DFT results

According to r2SCAN, SnRuCa (P4/nmm, No. 129) has an average volume per atom of 23.7 Å^3/atom.
According to r2SCAN, Y2MgGeO6 (R-3, No. 148) has an average volume per atom of 10.9 Å^3/atom.
According to LDA+U, SmAg2In (I4/mmm) has an average volume per atom of 20.6 Å^3/atom. When SmAg2In (Fm-3m) is measured, the volume is 21.45 Å³/atom (diffraction).
At the rVV10 level, PbSr3O4 (I4mm, No. 107) shows an average volume per atom of 18.0 Å^3/atom.
At the AM05 level, GaZn3Zr2 (Pmm2, No. 25) shows an average volume per atom of 16.7 Å^3/atom.
At the PBEsol level, VScO4 (P2/c, No. 13) (3 GPa) shows an average volume per atom of 9.9 Å^3/atom. In the lab, VScO4 (I41/amd) at ambient pressure shows a volume of 11.72 Å³/atom (diffraction).
According to HSE06, AlInCu2Pt2Ti2 (P-4m2, No. 115) has an average volume per atom of 15.0 Å^3/atom.
At the r2SCAN level, Zn2Mg3Te5 (I-4m2, No. 119) shows an average volume per atom of 31.7 Å^3/atom.
At the r2SCAN+rVV10 level, PbO (Pnma) (-1% biaxial strain in the (100) plane) shows an average volume per atom of 18.5 Å^3/atom. In experiments on unstrained PbO (P4/nmm), the volume is 19.88 Å³/atom (300 K, diffraction).
At the SCAN level, W3TiCN3 (P-6m2, No. 187) shows an average volume per atom of 10.0 Å^3/atom.
According to SevenNet-l3i5 (machine-learned potential), Ba4Zr3PbO12 (Im-3m) has an average volume per atom of 15.6 Å^3/atom.
According to PBEsol, Fe2LuSi2 (I4/mmm, No. 139) has an average volume per atom of 14.0 Å^3/atom.
At the MACE-MPA-0+D3(BJ) (machine-learned potential) level, CsPO3 (Immm, No. 71) shows an average volume per atom of 22.6 Å^3/atom.
According to PBEsol, Cu2PtZr (Cmcm, No. 63) has an average volume per atom of 15.1 Å^3/atom.
According to PET-OMat-S (machine-learned potential), In2SbAs (P3m1) has an average volume per atom of 33.1 Å^3/atom.
According to r2SCAN+SOC, V2Ta2GeSi (P4mm, No. 99) has an average volume per atom of 14.8 Å^3/atom.